DFT results

Within PBEsol, Sc3Hf2ZrRu3Ir3 in Imm2 (-1.5% biaxial strain in the (010) plane) is found to have a volume of 16 A^3/atom.
güggenite (Cu2MgO3) was studied in r²SCAN, where its volume equals 10 A^3/atom. As measured, it has a volume of 9.94 Å³/atom (diffraction).
C4H4N8 in P21/c was studied in r2SCAN+D3(BJ), where its volume equals 10 A^3/atom. Experimentally, it has a volume of 10.52 Å³/atom (293 K, diffraction).
Nb3P4Ti in Pmm2 was studied in PET-OMat-S (machine-learned potential), where its volume equals 15 A^3/atom.
Within r²SCAN, Se3Sr2 in P-1 is found to have a volume of 30 A^3/atom.
Within PET-OMat-S (machine-learned potential), AgAl8Pd7 in Cm is found to have a volume of 16 A^3/atom.
Within SCAN, ordered AlTe0.5S0.5 in P4/mmm is found to have a volume of 21 A^3/atom.
KO4Se in P-1 (+1.5% uniaxial strain along [100]) was studied in HSE06, where its volume equals 18 A^3/atom.
Ta3Ti2W3 in Immm (+1.6% uniaxial strain along [001]) was studied in EAM (force field), where its volume equals 17 A^3/atom.
Within rVV10, C4Cl3CoO4Si in R3 (-0.75% uniaxial strain along [11-20]) is found to have a volume of 19 A^3/atom.
Within PBEsol, ordered Ga0.625Al0.375P in Amm2 is found to have a volume of 20 A^3/atom.
Au2BaS3SeSn in P1 was studied in PBEsol, where its volume equals 26 A^3/atom.
Al3GaIn3P7 in R3m (-1% biaxial strain in the (0001) plane) was studied in MACE-MPA-0 (machine-learned potential), where its volume equals 23 A^3/atom.
Within r2SCAN+rVV10, GeO2 in C2/m is found to have a volume of 21 A^3/atom. In experiments on GeO2 (P42/mnm), the volume is 9.21 Å³/atom (diffraction).
Within PBEsol, Hf3PdSi3 in C2/m is found to have a volume of 16 A^3/atom.
Within r²SCAN, Se2Sn3Te in P2/m is found to have a volume of 29 A^3/atom.
PbSi4O9 in C2 was studied in PBEsol, where its volume equals 11 A^3/atom.
F6Te in Im-3m (at 6 GPa) was studied in PET-OMat-S+D3(BJ) (machine-learned potential), where its volume equals 15 A^3/atom.
CoMoTi3V3 in Fmm2 was studied in r2SCAN+rVV10, where its volume equals 14 A^3/atom.
Within PBEsol, Al4As6BiGa4Sb in Pm is found to have a volume of 25 A^3/atom.
HfSSe2TeW in P3m1 was studied in r2SCAN+rVV10, where its volume equals 23 A^3/atom.
Within HSE03, Al2As3In2Sb in Fmm2 is found to have a volume of 27 A^3/atom.
SSb2Se2 in C2/m (at 0.5 GPa) was studied in rev-vdW-DF2, where its volume equals 26 A^3/atom.
Within PET-OMAD-S (machine-learned potential), C5Mo2WZr2 in R3m is found to have a volume of 11 A^3/atom.
HfPt2S2Se4 in P-3m1 was studied in r2SCAN+D3(BJ), where its volume equals 22 A^3/atom.
PdPt5Ta4 in P4/mmm (+3% uniaxial strain along [100]) was studied in HSE06, where its volume equals 16 A^3/atom.
Within AM05, CdMg4Se3Te2 in Cm is found to have a volume of 30 A^3/atom.
Within r²SCAN, GeO3Ti in P4mm is found to have a volume of 13 A^3/atom.
Within r²SCAN, Cd3SnSeTe3 in R3m is found to have a volume of 28 A^3/atom.
Within r2SCAN+D3(BJ), V2Sn3Se10 in P-3m1 is found to have a volume of 24 A^3/atom.
FO2Pd in C2221 was studied in r²SCAN, where its volume equals 11 A^3/atom.
Pb2SeTe3Zn2 in P3m1 was studied in rev-vdW-DF2, where its volume equals 36 A^3/atom.